DFT results

1. CaO3 (Aea2), (001) plane strained biaxially by +1.5%, remaining dimensions unchanged: PBE0 calculated minimum direct band gap 5.349 eV
2. TaMo4 (I4/mmm): r2SCAN mean atomic volume 16.1 Å^3/atom
3. BaHfV2O8 (P-3m1): BEEF-vdW G_VRH 29.94 GPa, Young's modulus E in the Hill approximation 77.73 GPa, c11 127.5 GPa, c12 62.27 GPa, c13 33.44 GPa
4. magnesium selenate (MgSeO4) (Pmn2_1): PBEsol calculated energy gap 3.09 eV
5. Ti2RhZn (Fm-3m): optPBE-vdW lowest zone-centre optic mode frequency (negative when imaginary) 86.64 cm-1
6. Ta3Cu2Al3 (P3m1): PBEsol density of electronic states g(E) within roughly 0.2 eV on either side of the Fermi level 0.420 states/eV per atom, G_VRH 55.47 GPa, Young's modulus E in the Hill approximation 146.3 GPa, c11 221.6 GPa, c12 130.6 GPa, c13 58.11 GPa
7. Ge4MgSSe4 (R3m): MACE-MPA-0 (machine-learned potential) (remark: without LO-TO splitting) highest Γ-point phonon frequency 244 cm-1
8. Ti2PdNi3Al2 (P-4m2): AM05 density of electronic states g(E) within roughly 0.2 eV on either side of the Fermi level 0.835 states/eV per atom
9. InSc2Zr (P4/mmm): PBEsol Debye temperature from elastic constants 334.3 K
10. ordered RbCl0.25Br0.75 (Pm-3m), ε_[110] = -2.4%, uniaxial: HSE06 mass density 3.141 g/cm3, mean nearest-neighbour (NN) spacing 3.436 Å, shortest Cl–neighbor distance in the first coordination shell 3.436 Å, distance from chlorine to the furthest atom in its first coordination sphere 3.456 Å, strain averaged over the two transverse directions 0.761 %
11. Sr2PbS4 (P2_1/m): HSE06 calculated energy gap 2.13 eV
12. ordered CdSiAs0.5P1.5 (C2), in the unit cell of Cd2Ge2AsP3: HSE06 mean nearest-neighbour (NN) spacing 2.388 Å, mean distance between the silicon site and the 4 closest atoms 2.323 Å
13. MgCd4ZnSe6 (P3m1): r2SCAN heat of formation -0.88 eV atom⁻¹
14. ordered Ga0.6Al0.4As0.2Sb0.8 (Imm2): HSEsol calculated energy gap 0.94 eV
15. ordered SnSe0.5S1.5 (R-3m), (0001) biaxial strain, ε = +2.4%: SCAN+rVV10 E_strain 8.424 meV per atom, ⟨σ∥⟩ (tension positive) 2.263 GPa
16. ordered Sc0.5Al0.25Ga0.25N (C2/m), (001) plane strained biaxially by +2.4%, remaining dimensions unchanged: DD-r2SCANH calculated minimum direct band gap 2.877 eV
17. Pt5Al (P4/mmm): HSE06 (remark: without LO-TO splitting) highest Γ-point phonon frequency 352 cm-1
18. Al2PAs (R-3m), +1.6% biaxial strain in the (0001) plane: PBEsol (remark: without LO-TO splitting) highest Γ-point phonon frequency 343 cm-1
19. Ca3Al2Te6 (R3), (0001) biaxial strain, ε = -3%: PET-OMAD-S (machine-learned potential) mean atomic volume 35.2 Å^3/atom
20. yttrium niobate (YNbO4) (C2/m): r2SCAN+rVV10 mean atomic volume 15.2 Å^3/atom; vs measured: YNbO4 (C2/c): volume = 12.36 Å³/atom (diffraction)
21. CaZnCu (P4/nmm): PBEsol density of electronic states g(E) within roughly 0.2 eV on either side of the Fermi level 0.487 states/eV per atom, direction-averaged Drude plasma frequency 5.572 eV, basal-plane Drude plasma energy ħω_p 6.318 eV, ωp ∥ c 3.646 eV, direction-averaged resistivity scaling figure of merit (ρ0λ) 11.33 10⁻¹⁶ Ω m², basal-plane resistivity scaling figure of merit (ρ0λ) 9.096 10⁻¹⁶ Ω m²
22. MgAgAs (P4/nmm): HSE06 lowest zone-centre optic mode frequency (negative when imaginary) 67.91 cm-1
23. Cs2AgSb (Cmcm): r2SCAN harmonic mean of the directional hole effective masses 1.529 m₀, largest normal-mode wavenumber at the simulation cell's Brillouin-zone center 185.4 cm-1
24. Au2In (I4/mcm): HSEsol density of electronic states g(E) within roughly 0.2 eV on either side of the Fermi level 0.243 states/eV per atom